Hf3ZrC2N2 (P4/mmm)
functional: r2SCAN+SOC
atomic volume: 12.1 A^3/atom

BeCdSe2 (Cm, No. 8)
functional: r²SCAN
me*: 0.18 m_e

SrCo2O3 (Cmmm)
functional: r²SCAN
density: 5.382 g/cc
nearest-neighbor distance averaged over all atoms: 1.982 Å
cell length a: 3.851 Å
lattice parameter b: 11.38 Å
c-axis lattice parameter: 3.570 Å
average distance from the Co site to its 4 nearest neighbors: 1.893 Å

ordered Sn0.75Si0.25O2 (Immm, No. 71)
functional: r2SCAN+rVV10
E_form: -2.11 eV/atom

TlHHfF6 (P1, No. 1)
functional: PBEsol
remark: without LO-TO splitting
top zone-centre optical mode: 1571 cm^-1

BeAlGaTe3Se (P1, No. 1)
functional: HSE06
maximum zone-centre vibrational frequency of the computational cell: 467.9 cm^-1
ΔE_mix vs. P1 BeAl2Te3Se and P1 BeGa2Te3Se: 1.428 meV/atom

Mg3Zn2In (P4/mmm)
functional: rVV10
average DOS within approximately ±0.2 eV of the Fermi level: 0.355 states/eV per atom

Na2ZnSiS2Se2 (Fmm2, No. 42), biaxial ε∥ = -1.2%, (010) plane
functional: PBEsol
remark: without LO-TO splitting
top zone-centre optical mode: 490 cm^-1

scandium thiophosphate (P-1, No. 2)
functional: rVV10
E_form: -1.06 eV/atom

Cd3ZnTe3S (Pmm2), +2% uniaxial strain along [001], other dimensions held
functional: r²SCAN
remark: without LO-TO splitting
top zone-centre optical mode: 248 cm^-1

CsRbGa2S4 (C2)
functional: vdW-DF2
atomic volume: 32.0 A^3/atom

NaPbTlBr6 (P312, No. 149)
functional: HSE06
calculated band gap Eg: 1.98 eV

Sr2AuNi2 (Immm, No. 71)
functional: r²SCAN
atomic volume: 21.7 A^3/atom

ZnSiN2 (R-3m)
functional: PET-MAD-S 1.6 (machine-learned potential)
remark: without LO-TO splitting
top zone-centre optical mode: 793 cm^-1

MgCu2SiSe4 (Pmn21, No. 31)
functional: r²SCAN
static εr: 9.0

NaLuPoTe (R3m, No. 160), 1/1 SL
functional: MS0
atomic volume: 31.4 A^3/atom

Cs3AuF6 (P-1, No. 2), at p = 4 GPa
functional: r²SCAN
atomic volume: 20.2 A^3/atom

TaTiCo4Al4 (Cmmm)
functional: HSE06
average DOS within approximately ±0.4 eV of the Fermi level: 0.342 states/eV per atom
spin polarization P close to the Fermi level: -13.97 %
largest atomic spin magnetic moment: 1.850 Bohr magnetons
ΔE_mix vs. I4/mmm TiCo2Al2 and I4/mmm TaCo2Al2: -4.986 meV/atom

elemental tantalum (Im-3m, No. 229)
functional: SCAN
atomic volume: 17.5 A^3/atom
observed: volume = 18.06 Å³/atom (diffraction)

PtNi4 (I4/m), -1.5% uniaxial strain along [110]
functional: SevenNet-0 (machine-learned potential)
remark: without LO-TO splitting
top zone-centre optical mode: 237 cm^-1

nickel orthogermanate (Fd-3m, No. 227)
functional: HISS
calculated band gap Eg: 5.09 eV

Pb2TeBr2 (R-3m)
functional: optB88-vdW
atomic volume: 36.5 A^3/atom

Pb2MnO2Cl2 (I4/mmm, No. 139)
functional: sX-LDA
largest atomic spin magnetic moment: 4.663 Bohr magnetons

Nb2Co3Cu (R-3m)
functional: HSE06
remark: doubtful: the cells may be in different spin or electronic states, so their differences needn't come from the stated change
average DOS within approximately ±0.2 eV of the Fermi level: 0.575 states/eV per atom

Ir2RhPt (Pmm2, No. 25)
functional: PET-OMat-S (machine-learned potential)
lowest Γ-point phonon frequency excluding acoustic modes (imaginary reported as negative): 97.22 cm^-1

Rb2PdF5 (P4/mmm, No. 123), at p = 7.5 GPa
functional: HSE06
lowest Γ-point phonon frequency excluding acoustic modes (imaginary reported as negative): 73.49 cm^-1

burnt lime
functional: r²SCAN
atomic volume: 13.9 A^3/atom
observed: volume = 13.92 Å³/atom (298 K, diffraction)

LaCu2BiO2Se2 (P4mm, No. 99)
functional: r2SCAN+D3(BJ)
remark: without LO-TO splitting
top zone-centre optical mode: 436 cm^-1

MgZr2Ga (P4/mmm, No. 123)
functional: HSE06
E_form: -0.27 eV/atom

CdBe7S5Se3 (P3m1, No. 156), biaxial ε∥ = +1%, (0001) plane
functional: PBEsol
atomic volume: 16.6 A^3/atom

YGaCO (R-3m, No. 166), lattice fixed to that of YAlCO
functional: HSE12
calculated smallest direct gap: 2.905 eV

GaAl6P4As3 (R3m, No. 160), biaxial ε∥ = -1%, (11-20) plane
functional: GFN1-xTB (tight binding)
atomic volume: 21.3 A^3/atom